When Ir replacing W (Ir_{W}) in scheelite SrWO₄ (1 in 4) is calculated with LDA, the net spin magnetic moment per cell is 1 μB and the maximum atom-resolved spin moment is 0.418 μB.
We ran HSE06 on Se replacing S (Se_{S}) (5-fold site) in orthorhombic Na₃POS₃ (No. 36) (8.33% Se) and found that its unit-cell parameter a is 9.584 Å, its lattice parameter b is 11.72 Å, its unit-cell edge length c is 5.939 Å, its mean distance between the dopant and the closest atom is 2.230 Å and its change in cell volume per atom is 1.276 %.
When a neutral S vacancy (V_{S}) (site 2 of 3) in a sheet of TiSnS₃Se (36-atom cell, from the pure elements) is calculated with optB88-vdW (remark: doubtful: it includes the strain energy of another functional's geometry), the defect formation enthalpy ΔHf is 0.14 eV.
When a (010) slab of orthorhombic Ti₆MoCo₅ (No. 65) (18.8 Å film) is calculated with SG4, the E_vac − EF is 4.19 eV.
When Cs substituting for Rb (5-fold site) in Rb2SiS3 (C2/m) (1 in 12) is calculated with HISS+SOC, the calculated widest band gap in the vicinity of the Fermi level is 4.452 eV and the calculated gap between the highest occupied and lowest unoccupied levels is 4.452 eV.
When trigonal AlSnO₃ (No. 162) is calculated with HSE06 (remark: doubtful: it includes the strain energy of another functional's geometry), the formation energy is -2.23 eV atom⁻¹.
We ran LDA on neutral interstitial Li (Liᵢ) in tetragonal Ba₃Sc₂O₇ (No. 139) (60-atom cell) (remark: doubtful: a missing or small moment may come from starting with too little spin, or none) and found that its density of states within about 0.4 eV of the Fermi energy is 0.911 states/eV per atom.
When Au replacing Hg (Au_{Hg}) in tetragonal CsLiHgTe₂ (No. 119) (1 in 5) is calculated with BLYP (remark: doubtful: it includes the strain energy of another functional's geometry), the energy of substitution is 1.35 eV.
When a (112̄0) slab of rhombohedral BaSrPtGe (No. 160) (8.8 Å film) is calculated with HSE12s, the E_vac − EF is 2.68 eV.
We ran PBEsol on rhombohedral In₄P₃Sb (No. 160) and found that its K0 is 58 GPa.
We ran HSEsol on a (001) slab of monoclinic Hf₃N₄ (No. 12) (16.2 Å film) (remark: doubtful: it includes the strain energy of another functional's geometry) and found that its surface energy is 1.49 J m⁻².
When monoclinic Zr₂TiVTe₈ (No. 12) is calculated with v2-sregTM, the calculated energy gap is 0.00 eV.
When a (0001) slab of hexagonal Fe₃Al (No. 194) (10.3 Å film) is calculated with HSE06, the calculated energy gap is 0.00 eV. Measurements on bulk Fe3Al (Fm-3m) find a band gap of 0 eV (metallic, no gap).
When a (001) slab of orthorhombic YCo₂In (No. 51) (21.2 Å film) is calculated with PBEsol, the surface energy is 0.91 J m⁻².
We ran r²SCAN on a (100) slab of tetragonal WMoCr (No. 129) (6.1 Å film) and found that its average nearest-neighbour interatomic distance is 2.468 Å, its film thickness t from the outermost nuclear positions is 4.440 Å and its minimum interatomic distance is 2.332 Å.
We ran PBEsol on a neutral Sc-on-In antisite (site 3 of 3) in YSc2In3N6 (Pmm2) (24-atom cell, from the pure elements) and found that its defect formation enthalpy ΔHf is -4.16 eV.
When tetragonal Sn₅CGe₄ (No. 82) is calculated with WC (remark: doubtful: it includes the strain energy of another functional's geometry), the formation energy is 0.24 eV atom⁻¹.
When a neutral Ca vacancy (V_{Ca}) in tetragonal K₂Ca₂PAs (No. 99) (24-atom cell, from the pure elements) is calculated with r²SCAN, the defect formation enthalpy ΔHf is 4.39 eV.
When neutral interstitial H (Hᵢ) in trigonal CsAgZrF₆ (No. 149) (27-atom cell, from the pure elements) is calculated with HSE06, the defect formation enthalpy ΔHf is 1.82 eV.
When tetragonal Rb₂PdH₄ (No. 139) is calculated with HSE06, the V/N is 21.7 A^3/atom. When Rb2PdH4 (P42/mnm) is measured, the volume is 20.60 Å³/atom (diffraction).
When monoclinic YLu₃As₂SbBi (No. 6) is calculated with BEEF-vdW, the density of states within about 0.4 eV of the Fermi energy is 0.174 states/eV per atom.
We ran DSH on Ag2S2O7 (P-1) and found that its calculated widest band gap in the vicinity of the Fermi level is 6.275 eV and its calculated gap between the highest occupied and lowest unoccupied levels is 6.275 eV.
When In replacing Zn (In_{Zn}) in monoclinic Mg₃Pt₄Zn (No. 12) (1 in 4) is calculated with PET-OMat-S (machine-learned potential), the energy of substitution is 0.22 eV.
We ran optB88-vdW on Ta replacing Sc (Ta_{Sc}) in tetragonal ScPt₂Si₂ (No. 129) (1 in 8) (remark: doubtful: it includes the strain energy of another functional's geometry) and found that its energy of substitution is 2.43 eV.
We ran r²SCAN on monoclinic BaV₂MoO₈ (No. 12) and found that its magnetization M is 0.17 Bohr magnetons per atom.
When a (110) slab of tetragonal CrZn₄ (No. 87) (12.6 Å film) is calculated with r²SCAN, the magnetization M is 0.74 Bohr magnetons per atom.
We ran PBEsol on a (0001)-oriented film of MnAu₃ (about 9 Å thick, with Cu for the outermost Au) and found that its maximum atom-resolved spin moment is 4.231 μB.
When hexagonal MgCu₆Zn₆ (No. 191) is calculated with HSE06, the calculated energy gap is 0.00 eV.
When hexagonal BaPd₆Ge₄ (No. 187) is calculated with OFR2, the density of states within about 0.4 eV of the Fermi energy is 0.435 states/eV per atom.
We ran PBEsol on a neutral Mg-on-In antisite in Mg2In3GaO8 (R-3m) (56-atom cell) (remark: doubtful: the moment doesn't fit the electron count, so bands are partly filled on this k-mesh) and found that its net spin magnetic moment per cell is 0.777 μB and its maximum atom-resolved spin moment is 0.049 μB.
We ran r²SCAN on monoclinic Fe₈CoRhPt₂ (No. 12) and found that its V/N is 12.8 A^3/atom.
We ran PBEsol on In replacing Sc (In_{Sc}) (site 1 of 2) in monoclinic Sc₃SiS₂ (No. 12) (1 in 15) and found that its energy of substitution is 3.51 eV.